DFT results

| Formula | Symmetry | Case | measured | Theory | Remark | Result |
|---|---|---|---|---|---|---|
| orthorhombic Sn<sub>4</sub>Mn<sub>4</sub>YLa<sub>2</sub> | Immm, No. 71 | at a pressure of 6 GPa | - | HISS | not the ground state | calculated band gap E<sub>g</sub> 0.00 eV |
| tetragonal SnCdBeO<sub>4</sub> | I-4, No. 82 | - | - | PBEsol | - | electron effective mass 0.25 m_0 |
| rhombohedral ordered Hg<sub>0.75</sub>Zn<sub>0.25</sub>Se<sub>0.5</sub>Te<sub>0.5</sub> | R3m, No. 160 | - | - | SCAN0 | - | calculated lowest direct bandgap 0.524 eV |
| trigonal Zr<sub>3</sub>S<sub>2</sub>Se<sub>2</sub>Te<sub>2</sub> | P-3m1, No. 164 | P-3m1 ordering, 17% unlike pairs | - | r2SCAN+D3(BJ) | - | volume 26.3 Å3/atom |
| cubic Mg<sub>6</sub>Si<sub>2</sub>NF | Fm-3m, No. 225 | (111) in-plane biaxial strain of +1.6% | - | SG4 | - | ΔE vs. the undeformed cell 3.530 meV per atom; half-trace of the in-plane stress tensor (compression negative) 2.325 GPa |
| SiF4 | C2/c | - | - | HSE06+BSE | - | lowest direct exciton binding energy 3.293 eV; photon energy of the first optically allowed exciton resonance 8.088 eV; n at 589 nm including e–h interaction 1.358 |
| cubic Fr<sub>2</sub>TeCl<sub>6</sub> | Fm-3m, No. 225 | (110) in-plane biaxial strain of +0.8% | - | HSE06 | - | onset of the high-absorption region (α ≥ 10/μm) 3.805 eV; R(589 nm) 9.998 %; index of refraction at 589 nm 1.925; k (589 nm) 0.000; index of refraction at 193 nm 2.071; k (193 nm) 1.419 |
| monoclinic Ta<sub>2</sub>AlLuO<sub>8</sub> | P2, No. 3 | - | - | PBEsol | doubtful | k (193 nm) 1.016 |
| ZnAlAsSe | R3m | - | - | PET-OMat-S (machine-learned potential) | - | elastic stiffness constant C<sub>44</sub> 30.73 GPa; Poisson's ratio (Hill) 0.260; longitudinal wave velocity of the polycrystalline aggregate 4.939 km s⁻¹; isotropic aggregate V<sub>S</sub> 2.813 km s⁻¹; Debye temperature from elastic constants 324.7 K |
| orthorhombic VSe | Cmcm, No. 63 | +1.5% uniaxial strain parallel to [010] | - | PBEsol | - | a 3.786 Å; b lattice parameter 6.058 Å; length of lattice vector c 5.897 Å; calculated density 6.379 g/cm3; avg. NN distance r<sub>NN</sub> 2.563 Å; minimum first-shell distance around V 2.563 Å |
| trigonal TiMo<sub>2</sub>Se<sub>3</sub>Te<sub>3</sub> | P3m1, No. 156 | cell parameters taken from Zr<sub>2</sub>TiSe<sub>3</sub>Te<sub>3</sub> | - | rev-vdW-DF2 | - | calculated band gap E<sub>g</sub> 0.00 eV |
| rhombohedral ordered Rb<sub>1.5</sub>KLi<sub>0.5</sub>As | R-3m, No. 166 | cell parameters taken from Rb<sub>3</sub>K<sub>2</sub>LiSb<sub>2</sub> | - | HSE06 | - | calculated band gap E<sub>g</sub> 0.63 eV |
| Na2Hg2CaBi2 | R-3m | +2% biaxial strain in the (0001) plane | - | PBEsol | - | DOS near E<sub>F</sub> (about ±0.2 eV) 0.328 states/eV per atom; half-trace of the in-plane stress tensor (compression negative) 1.366 GPa |
| trigonal Au<sub>3</sub>PdCsC<sub>6</sub>N<sub>6</sub> | P312, No. 149 | - | - | vdW-DF2 | doubtful: it includes the strain energy of another functional's geometry | ΔE<sub>f</sub> 0.10 eV atom⁻¹ |
| orthorhombic Co<sub>2</sub>PdB | Cmcm, No. 63 | - | - | PBEsol | - | DOS near E<sub>F</sub> (about ±0.2 eV) 0.828 states/eV per atom; spin polarisation in the vicinity of the Fermi level -43.23 %; maximum local spin moment 1.155 μ_B |
| hexagonal NiCrGe | P6<sub>3</sub>/mmc, No. 194 | - | - | PBEsol | not the ground state | volume 12.0 Å3/atom |
| Co4RuAl3 | P4mm | - | - | PBEsol | - | ΔE<sub>f</sub> -0.23 eV atom⁻¹ |
| cubic Cu<sub>3</sub>LaO<sub>4</sub> | Pm-3n, No. 223 | at a pressure of 4 GPa | - | HSE06 | - | calculated band gap E<sub>g</sub> 0.00 eV |
| cubic InCo<sub>7</sub> | Fm-3m, No. 225 | - | - | rSCAN | - | spin polarisation in the vicinity of the Fermi level -64.20 %; maximum local spin moment 1.881 μ_B |
| tetragonal MnFe<sub>2</sub>B<sub>2</sub> | P4/mbm, No. 127 | - | - | SevenNet-0 (machine-learned potential) | doubtful: it relaxed to a cell whose proportions differ from the given one's by over 8% | polycrystalline shear modulus in the Voigt-Reuss-Hill approximation 105.2 GPa; Hill-averaged Young's modulus 275.6 GPa; elastic stiffness constant C<sub>11</sub> 352.0 GPa; elastic stiffness constant C<sub>12</sub> 187.2 GPa; elastic stiffness constant C<sub>13</sub> 187.4 GPa; elastic stiffness constant C<sub>33</sub> 339.7 GPa |
| tetragonal ordered BaMgAl<sub>0.25</sub>Ga<sub>0.75</sub> | I4mm, No. 107 | -1.5% uniaxial strain parallel to [110] | - | r2SCAN | - | ΔE vs. the undeformed cell 0.955 meV per atom; σ (uniaxial, tension positive) -0.568 GPa |
| tetragonal Au<sub>4</sub>Pt<sub>2</sub>Ca | I4/mmm, No. 139 | +2.4% uniaxial strain parallel to [110] | - | HISS | - | DOS near E<sub>F</sub> (about ±0.2 eV) 0.299 states/eV per atom |
| tetragonal Ni<sub>4</sub>W<sub>3</sub> | I4/mmm, No. 139 | - | - | PET-OMat-S (machine-learned potential) | - | wavenumber of the lowest-lying optical phonon at the Brillouin zone centre (negative if imaginary) 48.58 cm⁻¹ |
| cubic CaSiS<sub>3</sub> | Pm-3m, No. 221 | - | - | r2SCAN | - | bulk modulus 78 GPa |
| tetragonal Co<sub>2</sub>PdRu<sub>2</sub>Mn | P4mm, No. 99 | - | - | PBEsol | not the ground state | ΔE<sub>f</sub> 0.15 eV atom⁻¹ |
| trigonal Bi<sub>2</sub>UO<sub>6</sub> | P-3m1, No. 164 | (0001) in-plane biaxial strain of +3% | - | HSE06 | - | calculated band gap E<sub>g</sub> 2.73 eV |
| rhombohedral Al<sub>4</sub>PtCo<sub>2</sub>Ir | R-3m, No. 166 | - | - | MACE-MPA-0 (machine-learned potential) | - | bulk modulus 194 GPa |
| cubic InPtTi<sub>6</sub> | Pm-3, No. 200 | at a pressure of 3 GPa | - | PBEsol | - | DOS near E<sub>F</sub> (about ±0.2 eV) 1.188 states/eV per atom |
| monoclinic RuOsNa<sub>2</sub>F<sub>12</sub> | C2, No. 5 | - | - | r2SCAN | doubtful: the cells may be in different spin or electronic states, so their differences needn't come from the stated change | magnetization M 0.38 μ_B/atom |
| trigonal ordered Cd<sub>0.625</sub>Hg<sub>0.375</sub>S | P3m1, No. 156 | - | - | MS1 | doubtful: it includes the strain energy of another functional's geometry | ΔE<sub>f</sub> -0.45 eV atom⁻¹ |
| rhombohedral Sn<sub>4</sub>Te<sub>3</sub>SeH<sub>4</sub>I<sub>4</sub> | R3m, No. 160 | - | - | rVV10 | doubtful: the gap is so narrow that the bands may be crossed or inverted | calculated lowest direct bandgap 0.133 eV |
| CsGdCdSe3 | Cmcm | - | volume 31.48 Å³/atom (153 K, diffraction) | PBEsol | - | volume 31.0 Å3/atom |